[PBEsol] alpha-Ga₂O₃ in R3̄c, ε_[112̄0] = +1.2%, uniaxial: me* = 0.22 m_0; vs expt.: Ga2O3 (alpha (corundum, rhombohedral), R-3c): electron mass = 0.316 m_e (film, along c, infrared ellipsometry)
[PBE] rhombohedral Zn₅MgO₆ in R3, under an applied pressure of 4 GPa: lattice parameter a = 5.630 Å, c-axis lattice parameter = 15.66 Å, crystal density = 5.181 g/cm3, mean nearest-neighbour distance = 1.973 Å, min. Zn–1NN distance = 1.978 Å, maximum distance from Zn to its first-shell neighbors = 1.998 Å
[r2SCAN] Cs2KScI6 in Fm-3m: average volume per atom = 48.0 Å³/atom
[PBEsol] half-Heusler FeVSb: average volume per atom = 15.6 Å³/atom
[PBE] trigonal InVCSn in P3m1, under an applied pressure of 1.5 GPa: lattice parameter a = 3.431 Å, c-axis lattice parameter = 7.637 Å, crystal density = 6.325 g/cm3, mean nearest-neighbour distance = 2.150 Å, min. Sn–1NN distance = 2.867 Å, maximum distance from Sn to its first-shell neighbors = 2.872 Å
[rVV10] CdCl2-type CoCl2 in R-3m, -1.6% uniaxial strain along [11-20]: c-axis lattice parameter = 17.11 Å, crystal density = 3.475 g/cm3, mean nearest-neighbour distance = 2.443 Å, min. Cl–1NN distance = 2.443 Å, maximum distance from Cl to its first-shell neighbors = 2.466 Å, mean transverse strain ε_trans = 0.498 %; vs expt.: unstrained CoCl2 (C19, R-3m): a = 3.56, c = 17.44 Å, density = 3.367 g/cm³
[PET-OMat-S (machine-learned potential)] hexagonal ordered Ge₁.₅Si₁.₅N₄ in P6̄, under biaxial strain of +1.6% in the (112̄0) plane: strain energy per atom = 7.137 meV atom⁻¹, ⟨σ∥⟩ (tension positive) = 6.011 GPa
[PET-MAD-S 1.6 (machine-learned potential)] trigonal As₃Se₂S in P3̄m1: lowest zone-center optical phonon frequency (negative if imaginary) = 67.84 cm^-1
[PBE] orthorhombic ordered Ca₀.₅Sr₀.₅TiO₃ in Amm2: computed bandgap energy = 2.03 eV
[SevenNet-l3i5 (machine-learned potential)] monoclinic GaCuMg₄O₆ in P2/m: E_f = -2.10 eV atom⁻¹
[PW91] trigonal ordered Cd₀.₅Zn₀.₅O in P3m1 (remark: doubtful: the gap is so narrow that the bands may be crossed or inverted): computed bandgap energy = 0.06 eV
[PBE] trigonal HfSi₂C₃ in P3m1: directional harmonic mean hole mass ⟨1/mh*⟩⁻¹ = 2.219 m_0
[r2SCAN+D3(BJ)] rock-salt SnAs in Fm-3m: computed bandgap energy = 0.00 eV
[PBEsol] monoclinic ScYN₂ in C2/m (remark: without LO-TO splitting): highest Γ-point phonon frequency = 608 cm^-1
[PBE] tetragonal Cd₆S₃Se₂Te in P4/mmm, under an applied pressure of 4 GPa: computed bandgap energy = 0.00 eV
[SevenNet-l3i5 (machine-learned potential)] monoclinic ordered PbS₀.₅Se₀.₅ in C2/m: average volume per atom = 28.6 Å³/atom
[PBE+U] monoclinic V₂Cs₄O₅ in C2/c: average volume per atom = 24.2 Å³/atom
[PBE] InGaAsSb in Pmm2 (remark: without LO-TO splitting): highest Γ-point phonon frequency = 213 cm^-1
[SevenNet-0 (machine-learned potential)] Ti2SnSiO8 in Pmmm (remark: without LO-TO splitting): highest Γ-point phonon frequency = 814 cm^-1
[PBEsol] TiTa2Al9 in Fmmm, +1% biaxial strain in the (001) plane: lowest zone-center optical phonon frequency (negative if imaginary) = 97.60 cm^-1
[PBE] InS, nanosheet, in the InSe lattice: EA = 5.10 eV
[PBEsol] cubic RuGe in Pm3̄m: crystal density = 10.64 g/cm3, mean nearest-neighbour distance = 2.602 Å, lattice parameter a = 3.004 Å, mean distance between the germanium site and the 8 closest atoms = 2.602 Å
[PBEsol] PtTe₂, nanosheet (remark: without LO-TO splitting): highest Γ-point phonon frequency = 183 cm^-1
[SCAN] cubic SnNi₂Ru in Fm3̄m: density of states N(E) averaged over approximately EF ± 0.2 eV = 1.013 states/eV per atom, mean Fermi speed = 1.722 10⁵ m/s